Computed values

Task: estimate the r²SCAN+rVV10 result for tetragonal LiAuGa<sub>2</sub>Te<sub>4</sub> (space group I-4, No. 82).
Answer: volume per atom 29.3 Å^3/atom

Task: estimate the AMSET without the carriers' screening of phonons (r²SCAN's bands fitted to HSE06's, with spin-orbit coupling) result for V2O5 (space group Cc) (temperature: 900, bands: hse06, carriers: electrons, doping: 19).
Answer: Seebeck coefficient calculated with AMSET at 900 K and an electron concentration of 10¹⁹ cm⁻³ -466 μV/K, n-type PF_max at 900 K calculated with AMSET 2.3 μW/(cm K²), peak n-type thermoelectric power factor S²σ at 900 K along the most favorable axis, from AMSET 4.6 μW/(cm K²), AMSET n-type PF_best/PF_worst at 900 K and the optimal doping for the best axis 4.8 and peak dimensionless figure of merit for electron carriers at 900 K with an assumed phonon thermal conductivity κ<sub>ph</sub> 0.19

Q: What does DFT-r2SCAN give for the (100) surface of Li12MgZn12In4Ge16 (space group I-43m)?
A: The γ<sub>surf</sub> is 0.55 J m-2.

Q: What does r²SCAN+U give for rhombohedral CuTaO<sub>3</sub> (space group R-3c, No. 167)?
A: The modulus of elasticity in shear is 86 GPa and the Young's modulus of elasticity is 228 GPa.

Task: estimate the r²SCAN+rVV10 result for ScAlO3 (space group C2/m).
Answer: bulk modulus K 172 GPa
Experiment gives ScAlO3 (Pnma) a bulk modulus of 218 GPa (isothermal equation of state from diffraction to 5.2 GPa).

Task: estimate the DFT-r2SCAN result for orthorhombic Zr<sub>2</sub>Te (space group Pnma, No. 62).
Answer: volume per atom 23.0 Å^3/atom

Task: estimate the r²SCAN+rVV10 result for the (001) surface of KInSb4 (space group C2).
Answer: γ<sub>surf</sub> 0.28 J m-2

Q: What does DFT-HSE06 give for orthorhombic Ba<sub>2</sub>MgAsP (space group Cmc2<sub>1</sub>, No. 36)?
A: The calculated smallest direct band-gap energy E<sub>g</sub>,dir is 1.82 eV.